Computed values

* rhodochrosite (MnCO3) (R-3c), +1% uniaxial strain along [0001]: r2SCAN atomic volume 10.3 Å3/atom [lab value: unstrained MnCO3 (R-3c): volume = 10.29 Å³/atom (295 K, diffraction)]
* tetragonal Ir2ZnAl (P4/mmm, no. 123): r2SCAN (remark: doubtful) N(E) within ~0.4 eV of EF 0.264 states/eV per atom